Calculated properties

1. rock-salt ScN(001) slab, 8.9 Å film: PBEsol work function 3.56 eV
2. marcasite-type RuSb2 in Pnnm, (010) surface, 13.3 Å film: PBEsol work function 4.67 eV
3. TiHfSi2(100) slab in Pmn2_1, 7.4 Å film: PBEsol work function 3.84 eV
4. L10 NiCu in P4/mmm, (110) surface, 10.3 Å film: LDA work function 5.27 eV
5. Ga3In2Sb5 in R3m, (11-20) surface, 6.7 Å film: PBEsol work function 4.60 eV
6. SiC(10-10) slab in P6_3/mmc, 9.9 Å film: PBE work function 5.99 eV; vs measured: SiC (phase not stated): work function 3.5 eV (effective Richardson value, thermionic emission)
7. B2 AlNi(110) slab in Pm-3m, 10.2 Å film: PBE work function 4.77 eV; vs measured: work function 4.81 eV (CsCl structure (B2), (110) face, photoemission low-energy cutoff)
8. C40 CrSi2(0001) slab in P6_222, 6.4 Å film: PBE (remark: doubtful) work function 4.27 eV; vs measured: CrSi2 (P6222): work function 3.78 eV
9. PbMg(100) slab in C2/m, 21.9 Å film: LDA work function 3.95 eV
10. NiPtFe2(110) slab in Pmmm, 8.6 Å film: PBE work function 4.95 eV
11. Nb4CN(010) slab in P2_1/m, 6.2 Å film: PBEsol work function 3.50 eV
12. L12 InSc3(111) slab, 5.2 Å film: PBEsol work function 3.84 eV